Within r²SCAN, CoNi<sub>4</sub> (Immm, #71) is found to have an atomic volume of 10.5 Å³/atom.
Within r²SCAN+SOC, rock-salt gallium nitride is found to have an atomic volume of 9.4 Å³/atom. In experiments on GaN (P63mc), the volume is 11.52 Å³/atom (diffraction).
Ag<sub>3</sub>Rh<sub>3</sub>Cu<sub>6</sub>Al<sub>4</sub> (Cm, #8) was studied in LDA, where its average DOS within approximately ±0.4 eV of the Fermi level equals 0.299 states/eV per atom.
Within PBEsol, Fe<sub>4</sub>Co<sub>3</sub>Mn (Pmmm, #47) (on the lattice of Fe4Pt3Mn) is found to have a magnetic moment per atom of 2.41 μ_B/atom.
CoPd<sub>7</sub> (Fm-3m, #225) was studied in PET-OMat-S (machine-learned potential), where its E<sub>form</sub> equals 0.02 eV/atom.
Within PET-OMat-S (machine-learned potential), La<sub>2</sub>CoSiGe (Cm, #8) (-2.4% uniaxial strain along [100]) is found to have an atomic volume of 22.6 Å³/atom.
Within PBEsol, WC (F-43m) is found to have an average DOS within approximately ±0.2 eV of the Fermi level of 0.519 states/eV per atom, a ⟨v<sub>F</sub>⟩ of 4.414 10⁵ m/s and an E − E(P4/nmm) of 347.2 meV per atom.
Hf<sub>3</sub>FeNi<sub>2</sub> (P4/mmm, #123) was studied in r²SCAN, where its average DOS within approximately ±0.2 eV of the Fermi level equals 0.727 states/eV per atom.
Fe7Ni (I4/mmm) was studied in LDA, where its magnetic moment per atom equals 1.90 μ_B/atom.
Ta<sub>8</sub>In (I4/mmm, #139) was studied in r²SCAN, where its atomic volume equals 18.4 Å³/atom.
Within LDA, Co5Ni (Cmmm) (+1.6% uniaxial strain along [100]) is found to have a magnetic moment per atom of 1.42 μ_B/atom.
Within PBEsol, BaSr4Sc (Amm2) is found to have an E<sub>form</sub> of 0.21 eV/atom.
B<sub>5</sub>Al<sub>3</sub>PSb<sub>7</sub> (Pmm2, #25) was studied in PET-OMAD-S (machine-learned potential), where its Hill shear modulus equals 44.17 GPa, its VRH Young's modulus equals 111.9 GPa, its Poisson's ratio (Voigt–Reuss–Hill average) equals 0.267, its theoretical Vickers hardness (H<sub>v</sub>, empirical model) equals 6.670 GPa, its aggregate compressional wave velocity V<sub>P</sub> equals 5.211 km s⁻¹ and its transverse sound velocity v<sub>t</sub> of the polycrystalline aggregate equals 2.938 km s⁻¹.
Within SCAN+rVV10, Sn<sub>2</sub>HgS<sub>3</sub> (I4/mmm, #139) is found to have an atomic volume of 22.9 Å³/atom.
Within WC, Y<sub>9</sub>ZnGa<sub>2</sub> (Cmmm, #65) is found to have an average DOS within approximately ±0.4 eV of the Fermi level of 1.173 states/eV per atom.
Within PBEsol, NbCo<sub>3</sub>NiAg (R3m, #160) (at 6 GPa) is found to have an average DOS within approximately ±0.2 eV of the Fermi level of 1.061 states/eV per atom, a spin polarization near E<sub>F</sub> of -42.52 % and a maximum spin magnetic moment on a single atom of 0.795 Bohr magnetons.
tetragonal scheelite bismuth vanadate was studied in PBEsol, where its E<sub>form</sub> equals -2.05 eV/atom.
Mn<sub>3</sub>Ga<sub>2</sub>Si (Cmmm, #65) was studied in PBEsol, where its atomic volume equals 12.2 Å³/atom.
Within PBEsol, LaMoO<sub>4</sub> (I4<sub>1</sub>/amd, #141) is found to have an atomic volume of 15.9 Å³/atom.
Within r²SCAN, Nd2MnReSn2 (P-4m2) (at 4.5 GPa) (remark: doubtful: the cell isn't fully relaxed) is found to have an atomic volume of 23.6 Å³/atom.
Zr<sub>6</sub>AuSn (Pm-3, #200) was studied in PBEsol, where its bulk modulus K equals 121 GPa.
Ir3Te4 (R-3m) (+1.6% biaxial strain in the (11-20) plane) was studied in PET-OMat-S (machine-learned potential), where its total energy per atom referenced to zero strain equals 2.736 meV per atom and its half-trace of the in-plane stress tensor (compression negative) equals 1.059 GPa.
BaFeSbO<sub>6</sub> (P312, #149) was studied in HSE06, where its onset energy of strong light absorption (abs. coeff. 10/μm) equals 3.326 eV, its optical reflectance for 589 nm light equals 15.61 %, its refractive index at 589 nm equals 2.307, its imaginary part of the refractive index at 589 nm equals 0.000, its refractive index at 193 nm equals 1.380 and its imaginary part of the refractive index at 193 nm equals 0.979.
NbB<sub>4</sub> (Immm, #71) was studied in SCAN, where its average DOS within approximately ±0.2 eV of the Fermi level equals 0.286 states/eV per atom.
ordered Mg<sub>0.5</sub>Cd<sub>0.5</sub>Se<sub>0.5</sub>Te<sub>0.5</sub> (R3m, #160) (-1% biaxial strain in the (10-10) plane) was studied in PBEsol, where its total energy per atom referenced to zero strain equals 1.262 meV per atom and its half-trace of the in-plane stress tensor (compression negative) equals -0.613 GPa.
Within r²SCAN, Rb<sub>2</sub>ZnS<sub>2</sub> (Ibam, #72) is found to have an a of 6.956 Å, a lattice parameter b of 13.22 Å, a lattice parameter c of 6.281 Å, a density of 3.455 g/cc and an average nearest-neighbor distance of 2.782 Å.
BeO (P42/mnm) (+1% biaxial strain in the (001) plane, other dimensions held) was studied in PBE0@PBE, where its calculated energy band gap equals 9.61 eV. As measured, unstrained BeO (wurtzite, P63mc) has a band gap of 10.6 eV.
Within HSE06, MgPbS<sub>2</sub> (Pmc2<sub>1</sub>, #26) (on the lattice of MgHgS2) is found to have a calculated energy band gap of 1.37 eV.
ZrTa<sub>3</sub>C<sub>4</sub> (Pm-3m, #221) was studied in MS2, where its E<sub>form</sub> equals -0.67 eV/atom.
Within r²SCAN, ordered In<sub>0.5</sub>Ga<sub>0.5</sub>As (P3m1, #156) (on the lattice of InGaP2) is found to have an average nearest-neighbor distance of 2.417 Å and a mean As-site bond distance (CN = 4) of 2.463 Å.
Nb6C5P (P-31m) was studied in r²SCAN, where its average DOS within approximately ±0.4 eV of the Fermi level equals 0.453 states/eV per atom.
silica (P6<sub>3</sub>22, #182) (-2.4% uniaxial strain along [0001], other dimensions held) was studied in HSE06, where its average nearest-neighbor distance equals 1.594 Å, its minimum distance from O to its nearest neighbors equals 1.584 Å and its maximum distance from O to its first-shell neighbors equals 1.605 Å.